Calculated properties

compound, symmetry, case, lab value, functional, result
orthorhombic lanthanum gallium oxide, -, sheared by +3.6% between the [100] and [010] axes, unstrained LaGaO3 (Pnma): band gap = 4.4 eV, hybrid DFT (HSE06), calculated smallest direct gap 5.506 eV
Ba2GaO6Sb, "Fm-3m, no. 225", -, -, hybrid DFT (HSE06), calculated smallest direct gap 2.170 eV
α-beryllium monoxide, -, under uniaxial strain of +1.2% in the [1-100] direction, "unstrained BeO (wurtzite, P63mc): band gap = 10.6 eV", hybrid DFT (HSE06), calculated smallest direct gap 9.430 eV
Al3In2P5, "R3m, no. 160", lattice fixed to that of In2Al3As5, -, GW (G0W0@r²SCAN), calculated smallest direct gap 1.979 eV
BiF6KNaRb, "F-43m, no. 216", lattice fixed to that of KRbNaInF6, -, hybrid DFT (HSE06), calculated smallest direct gap 6.480 eV
Ga4Se3S, P63mc, -2.4% biaxial strain in the (0001) plane, -, DD-r²SCANH, calculated smallest direct gap 2.999 eV
In2TaAsO8, Cmmm, -, -, r²SCAN+D3(BJ), calculated smallest direct gap 1.697 eV
AsPPdRb2, "P2_1/m, no. 11", (001) plane strained biaxially by +1.2%, -, DD-RSH-CAM, calculated smallest direct gap 2.344 eV
F5InTi, "Imm2, no. 44", -, -, hybrid DFT (HSE06), calculated smallest direct gap 3.012 eV
AgHg2InS4, "I-42m, no. 121", under uniaxial strain of +3% in the [001] direction, -, hybrid DFT (HSE06), "calculated smallest direct gap 0.924 eV; energy relative to the unstrained cell 2.015 meV/atom; uniaxial stress, positive in tension 0.885 GPa"
O4PbZr, "I4_1/a, no. 88", -, -, DFT-LDA, calculated smallest direct gap 1.587 eV
Mg2Te5Zn3, "I-4m2, no. 119", -, -, hybrid DFT (HSE06), calculated smallest direct gap 2.474 eV